Simulation summary

1. BaPdTe (barium palladium telluride) (F-43m): HSE06 hybrid DFT calculated electronic band gap 1.44 eV
2. ordered Mg₀.₅Zn₀.₅SnAs₂ (I-4): vdW-DF2 mean atomic volume 29.7 Å³/atom
3. Zr₂C (zirconium carbide) (R-3m): PET-OMAD-S (machine-learned potential) mean atomic volume 16.9 Å³/atom
4. IrPt₂ intermetallic (I4/mmm): DFT (PBEsol) mean atomic volume 14.7 Å³/atom
5. Al₄CO₄ (Cmc2₁), ε_biax = +0.5% in the (001) plane: r2SCAN meta-GGA lattice parameter a 5.767 Å, unit-cell edge length b 8.581 Å, lattice constant c 9.056 Å, crystallographic density D_x 2.726 g/cm³, average nearest-neighbour interatomic distance 1.803 Å, shortest C–neighbor distance in the first coordination shell 1.901 Å; vs lab value: Al4CO4 (Cmc21): a = 5.76, b = 8.537, c = 9.121 Å (diffraction, on the paper's own axes)
6. InSbS (C2/m): HSE06+D3(BJ) mean atomic volume 27.3 Å³/atom
7. ordered Ba₀.₅Ca₁.₅Zn (P4mm): r2SCAN meta-GGA lowest zone-centre optic mode frequency (negative when imaginary) 41.04 1/cm
8. EuMgZnAl intermetallic (F-43m), under 1.5 GPa: PBEsol+SOC density of states within about 0.2 eV of the Fermi energy 0.967 states/eV per atom, largest local magnetic moment (spin contribution) 6.431 μ_B, magnitude of the largest atomic orbital magnetic moment 0.361 μ_B
9. YAg₄Al intermetallic (F-43m): revTPSS calculated electronic band gap 0.00 eV
10. xenotime-type LuPO₄, under 8 GPa: r2SCAN meta-GGA volumetric change -4.361 %
11. LaRhAsO (P4/nmm): r2SCAN meta-GGA enthalpy of formation -2.17 eV/atom
12. SrCu2Si (P63/mmc), on the lattice of CaCu2Si: r2SCAN meta-GGA room-temperature resistivity 12.3 μΩ-cm